Simulation summary

At the GGA-PBEsol level, GaAlB2N4 in R3m (external pressure of 3 GPa) shows a wavenumber of the lowest-lying optical phonon at the Brillouin zone centre (negative if imaginary) of 118.8 1/cm, an average lattice thermal conductivity at 300 K of 35.95 W m-1 K-1, a phonon thermal conductivity perpendicular to the c-axis at 300 K of 43.27 W m-1 K-1 and a mean κ_lat of the monoisotopic crystal at T = 300 K of 37.41 W m-1 K-1.

In experiments on MgSiN2 (wurtzite-type superstructure, orthorhombic, Pna21) at ambient pressure, the band gap is 5.6 eV (powder, X-ray absorption and emission spectroscopy). According to r²SCAN, chalcopyrite MgSiN2 (external pressure of 10 GPa) has a calculated band gap E_g of 4.11 eV.

At the HSE level, Zn2YSi2 in P4/mmm shows a calculated band gap E_g of 0.00 eV.

At the TASK level, AgBi2AsS2 in I-4m2 (external pressure of 1 GPa) shows a D(E) averaged from about 0.2 eV below to about 0.2 eV above E_F of 0.181 states/eV per atom.